GaAuCs2Cl6 (#225), using the Cs2AgGaCl6 cell parameters
functional: PBE
calculated band gap: 0.0 eV

Zr3PbC2Ge2 (#35)
functional: PBE
formation energy: 0.1 eV/atom

Pb6S3Se2Te (P2/m), -3% uniaxial strain along [100], other dimensions held
functional: PBEsol
mean distance to the nearest neighbour: 2.958 Å
shortest distance from S to its first shell of neighbours: 2.953 Å
longest distance from S to its first shell of neighbours: 3.022 Å

ZnMgSeTe (#25), (001) plane strained biaxially by +1.5%
functional: PBEsol+U
remark: without LO-TO splitting
highest zone-center phonon: 278 cm-1

SnCsClIBr (#123), +2.4% uniaxial strain parallel to [100]
functional: PBE0@PBE
calculated band gap: 1.4 eV

beta-Lu2Si2O7
functional: PBE
volume: 13 Å³/atom
experiment: volume = 12.51 Å³/atom (293 K, diffraction)

Nb2TaSrO6 (#38), +0.8% uniaxial strain parallel to [001]
functional: SevenNet-l3i5 (machine-learned potential)
energy relative to the unstrained cell: 0.535 meV/atom
uniaxial stress, positive in tension: 1.619 GPa

LuLaMgO4 (#107)
functional: PBEsol
electron effective mass: 0.54 m_e